First-principles data

r2SCAN predicts that Au1 O2 Sc1 in R-3m, No. 166 (temperature: 300) has a max. principal κ_L (300 K, BTE, r2SCAN) of 21.51 W/mK, a κ_L (avg., isotopically pure, 300 K, r2SCAN-BTE) of 17.49 W/mK, a Γ_4ph/Γ_total of heat-carrying phonons at 300 K (r2SCAN, BTE) of 13.7 %, a mean free path above which phonons carry half of the heat at 300 K (Boltzmann transport, r²SCAN) of 43.7 nm, a r2SCAN phonon thermal conductivity in the a direction at 300 K from Boltzmann transport theory of 15.47 W/mK and a κ_ph(300 K) parallel to b from the Peierls–Boltzmann equation at the r²SCAN level of 15.47 W/mK.

r2SCAN gives S1 V1 in P63/mmc, No. 194 (temperature: 300) (remark: without scattering by spins) a max. principal κ_L (300 K, BTE, r2SCAN) of 26.62 W/mK, a κ_L (avg., isotopically pure, 300 K, r2SCAN-BTE) of 23.04 W/mK, a r2SCAN phonon thermal conductivity in the a direction at 300 K from Boltzmann transport theory of 21.10 W/mK, a κ_ph(300 K) parallel to b from the Peierls–Boltzmann equation at the r²SCAN level of 21.10 W/mK and a κ_L along c at 300 K (r2SCAN-BTE) of 26.62 W/mK.

r²SCAN+rVV10 predicts that Ag2 Cd1 Si1 Te4 in I-4, No. 82 has a max. principal κ_L (300 K, BTE, r2SCAN) of 0.77 W/mK.

r²SCAN+rVV10 gives Ga2 Na1 Te3 Tl1 in C2/m, No. 12 (temperature: 300) a max. principal κ_L (300 K, BTE, r2SCAN) of 0.80 W/mK, a κ_L (avg., isotopically pure, 300 K, r2SCAN-BTE) of 0.64 W/mK, a Γ_4ph/Γ_total of heat-carrying phonons at 300 K (r2SCAN, BTE) of 16.8 %, a mean free path above which phonons carry half of the heat at 300 K (Boltzmann transport, r²SCAN) of 9.1 nm, a r2SCAN phonon thermal conductivity in the a direction at 300 K from Boltzmann transport theory of 0.67 W/mK and a κ_ph(300 K) parallel to b from the Peierls–Boltzmann equation at the r²SCAN level of 0.57 W/mK.

r2SCAN gives Al4 C7 Si4 in R-3m, No. 166 (temperature: 300) a max. principal κ_L (300 K, BTE, r2SCAN) of 83.46 W/mK, a κ_L (avg., isotopically pure, 300 K, r2SCAN-BTE) of 71.61 W/mK, a Γ_4ph/Γ_total of heat-carrying phonons at 300 K (r2SCAN, BTE) of 5.0 %, a mean free path above which phonons carry half of the heat at 300 K (Boltzmann transport, r²SCAN) of 104.2 nm, a r2SCAN phonon thermal conductivity in the a direction at 300 K from Boltzmann transport theory of 83.46 W/mK and a κ_ph(300 K) parallel to b from the Peierls–Boltzmann equation at the r²SCAN level of 83.46 W/mK.

r²SCAN+rVV10 predicts that Al1 Bi2 Cs3 in P21/c, No. 14 (temperature: 300) has a max. principal κ_L (300 K, BTE, r2SCAN) of 0.26 W/mK, a κ_L (avg., isotopically pure, 300 K, r2SCAN-BTE) of 0.22 W/mK, a Γ_4ph/Γ_total of heat-carrying phonons at 300 K (r2SCAN, BTE) of 13.7 %, a mean free path above which phonons carry half of the heat at 300 K (Boltzmann transport, r²SCAN) of 10.1 nm, a r2SCAN phonon thermal conductivity in the a direction at 300 K from Boltzmann transport theory of 0.25 W/mK and a κ_ph(300 K) parallel to b from the Peierls–Boltzmann equation at the r²SCAN level of 0.20 W/mK.

r2SCAN predicts that Zn2BiSb3 in P41 (temperature: 300) has a max. principal κ_L (300 K, BTE, r2SCAN) of 4.74 W/mK, a κ_L (avg., isotopically pure, 300 K, r2SCAN-BTE) of 4.41 W/mK, a Γ_4ph/Γ_total of heat-carrying phonons at 300 K (r2SCAN, BTE) of 9.2 %, a mean free path above which phonons carry half of the heat at 300 K (Boltzmann transport, r²SCAN) of 193.5 nm, a r2SCAN phonon thermal conductivity in the a direction at 300 K from Boltzmann transport theory of 4.74 W/mK and a κ_ph(300 K) parallel to b from the Peierls–Boltzmann equation at the r²SCAN level of 4.74 W/mK.

r²SCAN+rVV10 gives In1 Se1 in Pnnm, No. 58 (temperature: 300) a max. principal κ_L (300 K, BTE, r2SCAN) of 4.65 W/mK, a κ_L (avg., isotopically pure, 300 K, r2SCAN-BTE) of 3.78 W/mK, a Γ_4ph/Γ_total of heat-carrying phonons at 300 K (r2SCAN, BTE) of 9.5 %, a mean free path above which phonons carry half of the heat at 300 K (Boltzmann transport, r²SCAN) of 43.5 nm, a r2SCAN phonon thermal conductivity in the a direction at 300 K from Boltzmann transport theory of 2.37 W/mK and a κ_ph(300 K) parallel to b from the Peierls–Boltzmann equation at the r²SCAN level of 4.19 W/mK. When In1 Se1 (R3m) is measured, the thermal conductivity is 8.5 W/(m K) (in the basal plane, 295 K, beam-offset time-domain thermoreflectance).

r2SCAN gives α-PbO2-type GeO2 (temperature: 300, grain: 20) a max. principal κ_L (300 K, BTE, r2SCAN) of 31.29 W/mK, a κ_L (avg., isotopically pure, 300 K, r2SCAN-BTE) of 30.05 W/mK, a Γ_4ph/Γ_total of heat-carrying phonons at 300 K (r2SCAN, BTE) of 1.8 %, a mean free path above which phonons carry half of the heat at 300 K (Boltzmann transport, r²SCAN) of 77.3 nm, a r2SCAN phonon thermal conductivity in the a direction at 300 K from Boltzmann transport theory of 30.31 W/mK and a κ_ph(300 K) parallel to b from the Peierls–Boltzmann equation at the r²SCAN level of 25.15 W/mK. In the lab, GeO2 (P42/mnm) shows a thermal conductivity of 52.9 W/(m K) (film, 1100 nm, along c, 300 K, time-domain thermoreflectance).

r2SCAN predicts that Be31 O32 Zn1 in P-43m, No. 215 (temperature: 300) has a max. principal κ_L (300 K, BTE, r2SCAN) of 97.55 W/mK, a κ_L (avg., isotopically pure, 300 K, r2SCAN-BTE) of 100.51 W/mK, a Γ_4ph/Γ_total of heat-carrying phonons at 300 K (r2SCAN, BTE) of 3.6 %, a mean free path above which phonons carry half of the heat at 300 K (Boltzmann transport, r²SCAN) of 65.8 nm, a r2SCAN phonon thermal conductivity in the a direction at 300 K from Boltzmann transport theory of 97.55 W/mK and a κ_ph(300 K) parallel to b from the Peierls–Boltzmann equation at the r²SCAN level of 97.55 W/mK.

r2SCAN gives F1 O4 Sm3 in R-3m, No. 166 (temperature: 300) a max. principal κ_L (300 K, BTE, r2SCAN) of 4.12 W/mK, a κ_L (avg., isotopically pure, 300 K, r2SCAN-BTE) of 3.70 W/mK, a Γ_4ph/Γ_total of heat-carrying phonons at 300 K (r2SCAN, BTE) of 14.1 %, a mean free path above which phonons carry half of the heat at 300 K (Boltzmann transport, r²SCAN) of 10.3 nm, a r2SCAN phonon thermal conductivity in the a direction at 300 K from Boltzmann transport theory of 4.12 W/mK and a κ_ph(300 K) parallel to b from the Peierls–Boltzmann equation at the r²SCAN level of 4.12 W/mK.

r2SCAN gives BaSnGe in Pnma (temperature: 300) a max. principal κ_L (300 K, BTE, r2SCAN) of 0.95 W/mK, a κ_L (avg., isotopically pure, 300 K, r2SCAN-BTE) of 0.75 W/mK, a Γ_4ph/Γ_total of heat-carrying phonons at 300 K (r2SCAN, BTE) of 14.4 %, a mean free path above which phonons carry half of the heat at 300 K (Boltzmann transport, r²SCAN) of 14.3 nm, a r2SCAN phonon thermal conductivity in the a direction at 300 K from Boltzmann transport theory of 0.62 W/mK and a κ_ph(300 K) parallel to b from the Peierls–Boltzmann equation at the r²SCAN level of 0.95 W/mK.

r2SCAN predicts that Al1 Cd2 Cs2 In1 Te6 in C2/c, No. 15 (temperature: 300) has a max. principal κ_L (300 K, BTE, r2SCAN) of 0.33 W/mK, a κ_L (avg., isotopically pure, 300 K, r2SCAN-BTE) of 0.28 W/mK, a Γ_4ph/Γ_total of heat-carrying phonons at 300 K (r2SCAN, BTE) of 30.1 %, a mean free path above which phonons carry half of the heat at 300 K (Boltzmann transport, r²SCAN) of 3.0 nm, a r2SCAN phonon thermal conductivity in the a direction at 300 K from Boltzmann transport theory of 0.33 W/mK and a κ_ph(300 K) parallel to b from the Peierls–Boltzmann equation at the r²SCAN level of 0.31 W/mK.

r2SCAN gives Cu2BeGeS4 in I-42m a max. principal κ_L (300 K, BTE, r2SCAN) of 9.48 W/mK.

r2SCAN gives Ag1 B2 Cu1 Se4 in I-4, No. 82 (temperature: 300) a max. principal κ_L (300 K, BTE, r2SCAN) of 1.83 W/mK, a κ_L (avg., isotopically pure, 300 K, r2SCAN-BTE) of 1.88 W/mK, a Γ_4ph/Γ_total of heat-carrying phonons at 300 K (r2SCAN, BTE) of 12.8 %, a mean free path above which phonons carry half of the heat at 300 K (Boltzmann transport, r²SCAN) of 19.8 nm, a r2SCAN phonon thermal conductivity in the a direction at 300 K from Boltzmann transport theory of 1.83 W/mK and a κ_ph(300 K) parallel to b from the Peierls–Boltzmann equation at the r²SCAN level of 1.83 W/mK.

r²SCAN+rVV10 predicts that CdInGaSnP4 in P222 (temperature: 300) has a max. principal κ_L (300 K, BTE, r2SCAN) of 26.59 W/mK, a κ_L (avg., isotopically pure, 300 K, r2SCAN-BTE) of 28.13 W/mK, a Γ_4ph/Γ_total of heat-carrying phonons at 300 K (r2SCAN, BTE) of 20.4 %, a mean free path above which phonons carry half of the heat at 300 K (Boltzmann transport, r²SCAN) of 282.1 nm, a r2SCAN phonon thermal conductivity in the a direction at 300 K from Boltzmann transport theory of 26.59 W/mK and a κ_ph(300 K) parallel to b from the Peierls–Boltzmann equation at the r²SCAN level of 24.88 W/mK.

r²SCAN+rVV10 gives As3 P1 Sn2 Zn2 in C2, No. 5 a max. principal κ_L (300 K, BTE, r2SCAN) of 19.40 W/mK.

r²SCAN+rVV10 predicts that I2 Sn1 Sr3 in Fddd, No. 70 has a max. principal κ_L (300 K, BTE, r2SCAN) of 0.58 W/mK.

r2SCAN predicts that Al1 Ga1 O3 in R-3, No. 148 (temperature: 300) has a max. principal κ_L (300 K, BTE, r2SCAN) of 17.59 W/mK, a κ_L (avg., isotopically pure, 300 K, r2SCAN-BTE) of 16.23 W/mK, a Γ_4ph/Γ_total of heat-carrying phonons at 300 K (r2SCAN, BTE) of 3.6 %, a mean free path above which phonons carry half of the heat at 300 K (Boltzmann transport, r²SCAN) of 66.7 nm, a r2SCAN phonon thermal conductivity in the a direction at 300 K from Boltzmann transport theory of 15.37 W/mK and a κ_ph(300 K) parallel to b from the Peierls–Boltzmann equation at the r²SCAN level of 15.37 W/mK.

r²SCAN+rVV10 predicts that Be1 S2 Zn1 in P-4m2, No. 115 (temperature: 300) has a max. principal κ_L (300 K, BTE, r2SCAN) of 32.88 W/mK, a κ_L (avg., isotopically pure, 300 K, r2SCAN-BTE) of 32.25 W/mK, a Γ_4ph/Γ_total of heat-carrying phonons at 300 K (r2SCAN, BTE) of 7.3 %, a mean free path above which phonons carry half of the heat at 300 K (Boltzmann transport, r²SCAN) of 140.5 nm, a r2SCAN phonon thermal conductivity in the a direction at 300 K from Boltzmann transport theory of 32.88 W/mK and a κ_ph(300 K) parallel to b from the Peierls–Boltzmann equation at the r²SCAN level of 32.88 W/mK.

r2SCAN predicts that Co1 Ru3 Sb9 Te3 in R3, No. 146 has a max. principal κ_L (300 K, BTE, r2SCAN) of 10.83 W/mK and a κ_L/κ_L,bulk for a grain size of 50 nm (r2SCAN, 300 K) of 29 %.

r²SCAN+rVV10 predicts that Be1 Se1 Te1 Zn1 in R3m, No. 160 (temperature: 300) has a max. principal κ_L (300 K, BTE, r2SCAN) of 23.27 W/mK, a κ_L (avg., isotopically pure, 300 K, r2SCAN-BTE) of 23.97 W/mK, a Γ_4ph/Γ_total of heat-carrying phonons at 300 K (r2SCAN, BTE) of 11.3 %, a mean free path above which phonons carry half of the heat at 300 K (Boltzmann transport, r²SCAN) of 125.4 nm, a r2SCAN phonon thermal conductivity in the a direction at 300 K from Boltzmann transport theory of 23.27 W/mK and a κ_ph(300 K) parallel to b from the Peierls–Boltzmann equation at the r²SCAN level of 23.27 W/mK.

r2SCAN gives CdIn2GeN4 in Pnma a max. principal κ_L (300 K, BTE, r2SCAN) of 25.62 W/mK.

r2SCAN gives Al1 Nb1 O6 Sr2 in Fm-3m, No. 225 (temperature: 300) a max. principal κ_L (300 K, BTE, r2SCAN) of 9.06 W/mK, a κ_L (avg., isotopically pure, 300 K, r2SCAN-BTE) of 9.11 W/mK, a Γ_4ph/Γ_total of heat-carrying phonons at 300 K (r2SCAN, BTE) of 17.0 %, a mean free path above which phonons carry half of the heat at 300 K (Boltzmann transport, r²SCAN) of 6.5 nm, a r2SCAN phonon thermal conductivity in the a direction at 300 K from Boltzmann transport theory of 9.06 W/mK and a κ_ph(300 K) parallel to b from the Peierls–Boltzmann equation at the r²SCAN level of 9.06 W/mK.